Simulation summary

r2SCAN+rVV10 predicts that Na2H(OH) (space group P21/m) has a magnetic moment of 0.0 μB per atom.
r²SCAN predicts that ScNi intermetallic (space group Cmcm, #63) has a volume of 16 Å³ per atom. In experiments on ScNi (Pm-3m), the volume is 15.94 Å³/atom (diffraction).